fluorite CdF2 | HSE | calculated Eg^dir 5.75 eV | calculated density 6.28 g/cc; vs experiment: smallest direct gap = 8.7 eV, density = 6.33 g/cm³ (298 K)
Na2W2O7 [I4/mmm, no. 139] | r²SCAN | atomic volume 13.0 Å^3/atom; vs experiment: Na2W2O7 (Cmce): volume = 14.36 Å³/atom (diffraction)